Computed values

crystal; space group; case; method; remark; result; experiment
C4H14CdCl2N2O5S; P2_1; -; r2SCAN+rVV10; -; "energy above hull (E_hull) 116 meV/atom; energy of cohesion 3.96 eV/atom; density ρ 2.26 g/cm3"; -
CoSb2O3Br2; P-1; -; r2SCAN+U+rVV10 and HSE06; -; wavenumber of the highest-lying longitudinal polar phonon 679 1/cm; -
CsIO3; Pmn2_1; -; r²SCAN; -; "position of the strongest infrared absorption band 742 1/cm; integrated IR intensity (strongest peak) 671 km/mol; IR intensity summed over all modes 1921 km/mol; wavenumber of the highest-lying longitudinal polar phonon 808 1/cm"; -
CaGeO3 wollastonite; P-1; -; r²SCAN; -; "energy above hull (E_hull) 12 meV/atom; energy of cohesion 5.42 eV/atom; density ρ 3.69 g/cm3"; density 3.75 g/cm³ (wollastonite type)
Cu2O; Fd-3m; hole transport; r2SCAN + spin-orbit coupling; The undoped crystal's own electrons and holes change the coefficient by 10 μV/K or more up to 10¹⁸ per cm³ at 900 K, and the second set's often at heavier doping and lower temperature too. Those values hang on the gap, and on giving electrons and holes the same relaxation time. r2SCAN usually makes a gap too narrow. HSE06 gives these bands a gap of 2.55 eV; highest power factor normalised by the relaxation time at 300 K with a Seebeck coefficient of magnitude no less than 100 microvolts per K 11 ×10¹⁰ W/(m K² s); -
half-Heusler PtSbSc; -; -; r²SCAN; -; "one-dimensional r.m.s. amplitude of vibration of scandium atoms at 298 K 0.071 Å; one-dimensional r.m.s. amplitude of vibration of platinum atoms at 298 K 0.072 Å; one-dimensional r.m.s. amplitude of vibration of antimony atoms at 298 K 0.067 Å"; -
NiSO4; Pmn21; at 300 K; r2SCAN+U; -; "percentage ratio of third-order to harmonic forces under classical thermal sampling 13; percentage share of four-phonon interactions in the scattering of heat-conducting phonons 6; off-diagonal contribution to lattice thermal conductivity in percent 3"; -
ordered Ba1.5Ca0.5Si; Ibam; temperature: 600 K; r²SCAN; -; "50% quantile of the κL-weighted phonon frequency distribution for a 100 nm grain size 44 1/cm; 90% quantile of the κL-weighted phonon frequency distribution for a 100 nm grain size 150 1/cm"; -
Bi-I; -; temperature: 300 K; r2SCAN+rVV10; -; "percentage ratio of third-order to harmonic forces under classical thermal sampling 23; percentage share of four-phonon interactions in the scattering of heat-conducting phonons 38; off-diagonal contribution to lattice thermal conductivity in percent 1"; -
Co2DySi2; I4/mmm; -; r²SCAN; -; "Dy-projected ⟨ωph⟩ 114 1/cm; Co-projected ⟨ωph⟩ 240 1/cm; Si-projected ⟨ωph⟩ 349 1/cm"; -
IrMgNi2O6; R3; -; r2SCAN+U; -; "u_rms,∥c(Mg, 298 K) 0.074 Å; square root of the mean-square displacement (MSD) of Mg along an axis normal to c at 298 K 0.070 Å; u_rms,∥c(Ni, 298 K) 0.066 Å; square root of the mean-square displacement (MSD) of Ni along an axis normal to c at 298 K 0.062 Å; u_rms,∥c(Ir, 298 K) 0.052 Å; square root of the mean-square displacement (MSD) of Ir along an axis normal to c at 298 K 0.050 Å"; -
In2MgTe4; I-4; electron transport; HSE06 + spin-orbit coupling; -; "highest power factor normalised by the relaxation time at 300 K with a Seebeck coefficient of magnitude no less than 100 microvolts per K 2.1 ×10¹⁰ W/(m K² s); highest power factor normalised by the relaxation time at 600 K with a Seebeck coefficient of magnitude no less than 100 microvolts per K 31 ×10¹⁰ W/(m K² s)"; -
ADP (H6NO4P); I-42d; -; r²SCAN; -; "powder SHG coefficient 0.53 pm/V; maximum SHG coefficient d for parallel pump and harmonic polarizations 0.72 pm/V; Miller δ 0.229 pm/V"; -
P3Ti5; Pnma; -; GGA-PBEsol; -; phonon energy ħω below which 50% of the resistivity ρ(77 K) arises 18 meV; -
CrHPO3·2H2O; P2_12_12_1; -; r2SCAN+U; without LO-TO splitting; highest phonon wavenumber at q = 0 (without LO–TO splitting) 3639 1/cm; -
3R-CuO2Rh; -; temperature: 300 K; r²SCAN; -; "50% quantile of the κL-weighted phonon frequency distribution for a 100 nm grain size 165 1/cm; 90% quantile of the κL-weighted phonon frequency distribution for a 100 nm grain size 258 1/cm"; -
MoS6Se2W3; P3m1; -; r2SCAN and r2SCAN+rVV10; -; "max. EO coefficient rij 0.25 pm/V; max. electro-optic FOM (n³r) 4.38 pm/V; maximum n³r/ε with ε along the applied field 0.63 pm/V"; -
ordered CaTe0.8S0.2; Immm; -; r2SCAN+rVV10; -; "Ca-projected ⟨ωph⟩ 162 1/cm; Te-projected ⟨ωph⟩ 97 1/cm; S-projected ⟨ωph⟩ 171 1/cm"; -
Ag2In2GeSe6; Cc; -; HSE06 + spin-orbit coupling; -; intrinsic carrier density at 900 K 1.3e+16 per cm³; -
CaLa2O6Ti; P2_1/c; -; r²SCAN; -; "clamped-ion dielectric permittivity ε(∞) 4.70; ionic permittivity 29.2; refractive index 2.17; linear birefringence 0.051; below-bandgap Fresnel reflectance 0.136; electronic polarisability 17.9 Å³ per formula unit"; -
Er2S4Sr; Pnma; -; HSE; -; "clamped-ion dielectric permittivity ε(∞) 5.28; refractive index 2.30; linear birefringence 0.066; below-bandgap Fresnel reflectance 0.155; electronic polarisability 23.6 Å³ per formula unit"; -
Zn2SnSiN4; Pmn21; at 600 K; r²SCAN; -; "frequency at which the normalised accumulated lattice thermal conductivity reaches 50% 70 1/cm; frequency at which the normalised accumulated lattice thermal conductivity reaches 90% 115 1/cm"; -
selenate jarosite Fe3H6KO14Se2; -; -; r2SCAN+U and HSE06; -; "clamped-ion dielectric permittivity ε(∞) 3.24; ionic permittivity 4.91; refractive index 1.80; linear birefringence 0.076; below-bandgap Fresnel reflectance 0.082; electronic polarisability 28.5 Å³ per formula unit"; -
isoferroplatinum (FePt3); -; temperature: 300 K; r²SCAN; -; "percentage ratio of third-order to harmonic forces under classical thermal sampling 16; percentage share of four-phonon interactions in the scattering of heat-conducting phonons 6; off-diagonal contribution to lattice thermal conductivity in percent 3"; -
LaPSSr; R3m; -; r2SCAN+rVV10 and r2SCAN; -; "Fröhlich α (electrons) 1.10; binding energy of the electron polaron 40 meV; electron polaron effective mass 0.48 m_e; αh 1.57; hole polaron binding energy 57 meV; hole polaron effective mass 1.2 m_e"; -
Ba2CuO2F; R-3m; electrons; r2SCAN + spin-orbit coupling; -; "S at carrier concentration 1e+18 cm⁻³ and T = 900 K -770 μV K⁻¹; S at carrier concentration 1e+19 cm⁻³ and T = 900 K -572 μV K⁻¹; S at carrier concentration 1e+20 cm⁻³ and T = 900 K -374 μV K⁻¹; S at carrier concentration 1e+21 cm⁻³ and T = 900 K -184 μV K⁻¹"; -
BNa3O3; P2_1/c; -; r²SCAN; -; "one-dimensional r.m.s. amplitude of vibration of sodium atoms at 298 K 0.116 Å; one-dimensional r.m.s. amplitude of vibration of boron atoms at 298 K 0.089 Å; one-dimensional r.m.s. amplitude of vibration of oxygen atoms at 298 K 0.113 Å"; -
beta-AgI; P6_3mc; -; r2SCAN+rVV10; without LO-TO splitting; highest phonon wavenumber at q = 0 (without LO–TO splitting) 123 1/cm; AgI (P63mc): highest zone-centre phonon 112 cm⁻¹ (nanostructure, Raman scattering)
KIO4; I41/a; -; r²SCAN; -; specific heat at constant volume at 298 K 0.510 J/g·K; -
olivine-type Mg2S4Si; -; temperature: 600 K; r²SCAN; -; "50% quantile of the κL-weighted phonon frequency distribution for a 100 nm grain size 78 1/cm; 90% quantile of the κL-weighted phonon frequency distribution for a 100 nm grain size 196 1/cm"; -
Ba2PO3N; Pnma; -; r²SCAN; -; "Fröhlich α (electrons) 5.02; binding energy of the electron polaron 241 meV; αh 5.71; ⟨ħω_LO⟩ 45 meV"; -
Ta2GaC MAX phase; P63/mmc; at 600 K; r²SCAN; -; "median mean free path of heat-carrying phonons 21 nm; median phonon group velocity (heat-carrying modes) 2.2 km s⁻¹; κ-weighted median phonon relaxation time 10 ps"; -